Simulation summary

When alpha-SrSi2 is calculated with PBE+D3(BJ) (remark: doubtful: it includes the strain energy of another functional's geometry), the formation energy from the elements is -0.4 eV per atom. Measurements on SrSi2 (I41/amd) find a formation enthalpy of -120.9 kJ/mol, or -0.4177 eV/atom (298 K, Knudsen effusion mass spectrometry and weight loss). When rhombohedral AlCu [R-3m, #166] is calculated with PBE (remark: doubtful: it includes the strain energy of another functional's geometry), the formation energy from the elements is -0.1 eV per atom. When AlCu (η2, C2/m) is measured, the formation enthalpy is -39.9 kJ/mol. We ran PBE on tetragonal Nb2O5 [I4/mmm, #139] and found that its formation energy from the elements is -2.5 eV per atom. In experiments on Nb2O5 (α, P2/m), the formation enthalpy is -1899.5 kJ/mol, or -2.8125 eV/atom (298 K). When rhombohedral AgIn [R-3m, #166] is calculated with r²SCAN, the formation energy from the elements is 0.0 eV per atom. We ran SevenNet-0 (machine-learned potential) on CdHfO3 [R3c] and found that its formation energy from the elements is -2.6 eV per atom. We ran PET-MAD-S 1.6 (machine-learned potential) on tetragonal PbCdH4 [P4/mmm, #123] and found that its formation energy from the elements is 0.5 eV per atom. We ran PBEsol on monoclinic Ga7P4Sb3 [Cm, #8] (Cm-type order, 57% pairs of dissimilar atoms) (remark: doubtful: it includes the strain energy of another functional's geometry) and found that its formation energy from the elements is -0.2 eV per atom. When LiAgF2 [R-3m] is calculated with PW91 (remark: doubtful: it includes the strain energy of another functional's geometry), the formation energy from the elements is -2.0 eV per atom.